[r2SCAN] In3Ga5O12 (space group Cm): magnetization M = 0.0 μB per atom
[r²SCAN+rVV10] Ag₂CdSiS₄ (space group Pc, no. 7): mass per unit volume = 4.58 g/cm3, formation energy ΔEcp relative to the most competing phases = -10 meV atom⁻¹, cohesive energy = 3.65 eV atom⁻¹
[r²SCAN+U, quasi-harmonic to first order] ScCrTeO₆ (space group P3̄1c, no. 163): coefficient of linear thermal expansion (CLTE) in the c direction at 300 K from r2SCAN with a Hubbard U correction = 7.5 ppm/K
[r2SCAN] Li₃BN₂ (space group P4₂/mnm, no. 136): V/N = 9 Å3/atom [expt.: volume = 9.45 Å³/atom (diffraction)]